Calculated properties

compound	symmetry	case	functional	remark	result	expt.
CoPdNi₂ intermetallic	C2/m	-	GGA-PBE	-	mean atomic volume 12.2 Å3/atom	-
(0 0 1)-oriented trirutile magnesium tantalate surface	-	9.3 Å film	HSE06@PBE	-	theoretical lowest direct band-gap energy E_dir 4.613 eV	MgTa2O6 (P42/mnm): optical gap = 4.28 eV (at an unstated temperature, from the absorption edge in transmission, on a single crystal)
(1 1 0)-oriented zinc-blende aluminum nitride surface	-	9.3 Å film	RPBE	-	theoretical band gap 2.68 eV	bulk AlN (zinc blende, F-43m): band gap = 5.34 eV (indirect)
Sn2S3Se	Imm2	As substituting for Se, 1 in 4	revPBE	doubtful	net spin magnetic moment per cell 0.333 Bohr magnetons; largest local magnetic moment (spin contribution) 0.133 Bohr magnetons	-
β-MgCl2	P-3m1	sheet, 3 layers	rVV10	-	electron affinity χ 2.75 eV	-
Ag	Fm-3m	(111) surface, 18.7 Å film	GGA-PBEsol	-	mean NN distance 2.852 Å; slab thickness between the outermost nuclei 16.28 Å; smallest interatomic separation 2.850 Å	-
Sc₃InGaN₅ (scandium indium gallium nitride)	Cm	-	GGA-PBE	-	mean atomic volume 11.5 Å3/atom	-
chalcopyrite beryllium silicon nitride	-	neutral interstitial nitrogen (Nᵢ), 32-atom cell, from the pure elements	r²SCAN	-	formation energy E_f 6.02 eV	-
HfZrTiSiO₈	I-4m2	-	GGA-PBE	-	mean atomic volume 11.8 Å3/atom	-
K₂Au₃ intermetallic	Immm	(1 0 0) surface plane, 4.8 Å film	r²SCAN	-	theoretical band gap 0.00 eV	-
Al₇GaTe₃Se₃S₂	Pm	-	PBE+D3(BJ)	-	conduction-band effective mass 0.60 mₑ	-
rhombohedral tetracesium lead hexabromide	-	-	revPBE	doubtful: it includes the strain energy of another functional's geometry	formation energy per atom -1.62 eV/atom	-
(0 0 1)-oriented Pb₂P₂S₇ surface	C2	7.3 Å film	GGA-PBEsol	-	mean NN distance 2.173 Å; slab thickness between the outermost nuclei 6.221 Å; smallest interatomic separation 1.982 Å	-
ordered W₀.₅Mo₀.₅Se₂	C2/m	2D sheet, 2 layers	CHGNet 0.3.0+D3(BJ) (machine-learned potential)	-	cleavage energy 0.54 J/m^2	-
SnMoS4	P-6m2	Bi substituting for Sn, under -2% of biaxial strain in the (0001) plane, 1 in 4	PBE0	doubtful	net spin magnetic moment per cell 0.000 Bohr magnetons; largest local magnetic moment (spin contribution) 0.000 Bohr magnetons	-
InGaSe₃ (indium gallium selenide)	-	lead atom occupying an indium lattice site (Pb_In) in a sheet, 14.3% Pb	GGA-PBE	-	thickness t measured between outermost atomic centres 6.668 Å; ⟨d⟩ from the doped site to its 6 NNs 2.916 Å; per-atom area change ΔA/A0 0.769 %	-